In experiments on SrAl2O4 (P21), the volume is 13.71 Å³/atom (diffraction). strontium monoaluminate in No. 62 was studied in HSE06, where its atomic volume equals 10.1 Å^3/atom.
HfTiNS in P63mc was studied in rev-vdW-DF2, where its density of states within about 0.2 eV of the Fermi energy equals 0.444 states/eV per atom.
Experimentally, Pt3V (I4/mmm) has a saturation moment per atom of 0.025 μB (4.2 K, high-field magnetization to 150 kOe). Within HSE06, D022 Pt$_{3}$V in No. 139 is found to have a net spin moment of 0.30 μ_B/atom.
AgCaSi$_{2}$Zn in No. 119 (+3% (001) biaxial strain) was studied in r2SCAN (remark: doubtful), where its strain energy per atom equals 14.72 meV atom⁻¹.